First-principles data

r2SCAN+rVV10 gives Sn$_3$GeSe$_4$ in No. 8 (remark: doubtful) an effective mass of electrons of 0.43 m0.
HSE06 gives MgYZn$_2$Al in No. 119 (on the lattice of MgYZn2In) (remark: without LO-TO splitting) a highest optical phonon frequency at Γ of 265 cm^-1.
HSE06 predicts that NaBiS2 in R-3m has a calculated band gap of 1.8 eV. When NaBiS2 (alloy, Fm-3m) is measured, the band gap is 1.4 eV (nanostructure, optical absorption).
GAM predicts that Y$_2$Ag$_2$Sn in No. 10 (remark: doubtful: it relaxed to a cell whose proportions differ from the given one's by over 8%) has a density of states within about 0.4 eV of the Fermi energy of 0.728 states/eV per atom.